1. WReB6 in R3m, rhombohedral: r2SCAN mass density 9.95 g/cc, cohesive energy Ec 6.77 eV per atom, density of states at the Fermi energy 0.359 per eV per atom
2. PbGd2I2 in P-3m1, trigonal: r2SCAN+rVV10 computed minimum direct band gap 0.61 eV
3. (HF)(HBr)3(H2O) system under study: counterpoise-corrected MP2/CBS with CCSD(T) correction for pairs and strains Eb per molecule 17.2 kJ/mol
4. ZnMo3S4 in P1, triclinic: HSE06 computed minimum direct band gap 1.78 eV
5. La2Sb3Te in P-4m2, tetragonal: r2SCAN+rVV10 formation energy per atom -0.99 eV per atom
6. SnS, doped with 10^18.6 cm⁻³ Na, grown at 400 °C with anion share 1: our DFT code (r2SCAN) (remark: in holes, at the solubility limit) common logarithm of the doping limit per cubic centimetre 20.31
7. MgB2H2F6 in R-3: r2SCAN+U, scaled to measurement Mn²⁺ emission energy (r2SCAN+U) 2.20 eV
8. ThIr3B2 in P6/mmm, hexagonal: r2SCAN+rVV10 volume per atom 13.8 Å³/atom; vs experimental value: volume = 13.84 Å³/atom (diffraction)
9. NaOH in P21, monoclinic: r2SCAN+rVV10 volume per atom 9.5 Å³/atom; vs experimental value: NaOH (P21/m): volume = 10.98 Å³/atom (diffraction)
10. MgMoO4·H2O in Fddd, orthorhombic: r2SCAN self-trapping energy EST for electrons 1.69 eV, self-trapped electron level depth 4.60 eV, Mo-site electron polaron level below the conduction band edge 4.60 eV
11. PtPbBi in P213, cubic: r2SCAN+rVV10 net magnetic moment μ 0.00 μB/atom
12. BaSrNi2O6 in P-6m2, hexagonal: r2SCAN+U net magnetic moment μ 0.00 μB/atom
13. 10-µm-thick diamond-cubic carbon drift layer doped at 7×10¹⁵ cm⁻³: VASP (mBJ) (remark: an upper limit) log₁₀ J_tun at breakdown -20 A/cm²
14. LiBiO2 in P4/nmm, tetragonal: HSE06+D3 volume per atom 13.3 Å³/atom; vs experimental value: LiBiO2 (Ibam): volume = 14.51 Å³/atom (diffraction)
15. unstrained W: VASP (PBE) with frozen cores unstable stacking fault energy 2.11 J m⁻², C′ 156 GPa, τP 1.68 GPa
16. CaCo3Ru3P4 in P-6m2, hexagonal, (20-21) surface: PET-MAD (on structures that it relaxed, not DFT) activation energy for dissociative chemisorption of N2(g) (ML potential energies and geometries) 0.33 eV, ΔE‡(N2* dissociation, MLIP//MLIP) 1.48 eV
17. LuHSe in P4/nmm: r2SCAN+rVV10 net magnetic moment μ 0.00 μB/atom
18. Ca2ScP2I in P-3m1, trigonal: r2SCAN formation energy per atom -1.59 eV per atom
19. tetragonal ZnF2: r2SCAN+U, scaled to measurement Mn²⁺ emission energy (r2SCAN+U) 2.11 eV
20. EuTmCuS3 in Cmcm: r2SCAN (remark: 4f levels left out) computed bandgap 0.19 eV
21. LaRhGe in Pnma: a learned potential, on a structure that the potential relaxed and DFT didn't volume after relaxation with a machine-learning interatomic potential instead of DFT 20.36 Å³/atom, E_f (MLIP energy and geometry, not DFT-relaxed) -0.902 eV per atom, energy relative to competing phases from a machine-learning potential, on a geometry optimized with the potential but not with DFT 30 meV atom⁻¹
22. Pt(100)|NiO|MgO at −0.4% strain: our DFT code (r2SCAN) work function Φ 3.16 eV, E_ord 142 meV, overlayer stress -8.29 N/m, work of separation 1.16 J m⁻²
23. PdV2Se6 in C2/m, monoclinic: r2SCAN+rVV10 volume per atom 20.3 Å³/atom
24. AlN: AlN with 2 B and 1 Si added, and 2 Al removed, in charge state +2, structure 5457f5: r2SCAN relative energy (starting structure = 0) -0.55 eV